At the GGA-PBEsol level, Co6TaNb in #123 shows a cell parameter a of 3.592 Å, a lattice constant c of 7.195 Å, a theoretical density of 11.22 g/cc, an average nearest-neighbour interatomic distance of 2.539 Å and a mean nearest-neighbour (NN) distance of niobium for a coordination number of 12 of 2.539 Å.
At the GGA-PBEsol level, Hg4MgTe5 in #22 shows a cell parameter a of 6.506 Å, a b-axis length of 6.510 Å and a lattice constant c of 32.36 Å.
At the GGA-PBE level, tetragonal HfO2 shows a cell parameter a of 3.605 Å, a lattice constant c of 5.229 Å and a theoretical density of 10.29 g/cc. When HfO2 (phase not stated) is measured, the density is 10.108 g/cm³ (X-ray diffraction).
According to GGA-PBEsol, Al2InP3 in #8 has a cell parameter a of 14.68 Å, a b-axis length of 3.952 Å and a lattice constant c of 9.436 Å.
At the GGA-PBEsol level, lead at the gallium position (site 3 of 4) in Al3Ga4As7 in #8 (sublattice concentration 1/12) shows a cell parameter a of 7.016 Å, a b-axis length of 4.049 Å, a lattice constant c of 23.26 Å, a ⟨d⟩ from the doped site to its 4 NNs of 2.731 Å and a relative change in mean atomic volume of 2.116 %.
At the PBE+D3(BJ) level, Nb substituting for Sn (site 3 of 3) in Sn3PtSe8 in P2/m (1 in 6) shows a cell parameter a of 6.627 Å, a b-axis length of 3.831 Å, a lattice constant c of 11.12 Å, a ⟨d⟩ from the doped site to its 6 NNs of 2.602 Å and a relative change in mean atomic volume of -2.051 %.
At the GGA-PBEsol level, NbTaO5 in #25 shows a cell parameter a of 3.832 Å, a b-axis length of 12.96 Å and a lattice constant c of 3.902 Å.
At the PBE+D3(BJ) level, HfSnS2Se2 in Pm shows a cell parameter a of 5.967 Å, a b-axis length of 3.675 Å, a lattice constant c of 6.538 Å, a theoretical density of 6.015 g/cc, an average nearest-neighbour interatomic distance of 2.583 Å and a conventional unit-cell parameter β of 91.07 degrees.
According to r²SCAN, CuAgS in #63 has a cell parameter a of 3.933 Å, a b-axis length of 6.769 Å, a lattice constant c of 8.265 Å, a theoretical density of 6.143 g/cc, an average nearest-neighbour interatomic distance of 2.317 Å and a minimum nearest-neighbour distance of 2.256 Å. When CuAgS (Cmcm) is measured, a = 4.06, b = 6.66, c = 7.99 Å (diffraction, on the paper's own axes) and the density is 6.26 g/cm³ (stromeyerite).
At the GGA-PBE level, chlorine at the tellurium position (site 3 of 4) in Hg5STe4 in #160 (25% Cl substitution) shows a cell parameter a of 4.638 Å, a ⟨d⟩ from the doped site to its 4 NNs of 2.896 Å and a relative change in mean atomic volume of 0.433 %.
According to GGA-PBE, phosphorus at the nitrogen position (next to 6 Mo) in MoNbCN in #156 (sublattice concentration 1/8) has a cell parameter a of 2.985 Å, a lattice constant c of 11.56 Å, a ⟨d⟩ from the doped site to its 6 NNs of 2.361 Å and a relative change in mean atomic volume of 3.016 %.
At the GGA-PBEsol level, aluminum at the gallium position in GaIn3P4 in #38 (sublattice concentration 1/4) shows a cell parameter a of 4.077 Å, a b-axis length of 8.168 Å, a lattice constant c of 11.55 Å, a ⟨d⟩ from the doped site to its 4 NNs of 2.413 Å and a relative change in mean atomic volume of 0.034 %.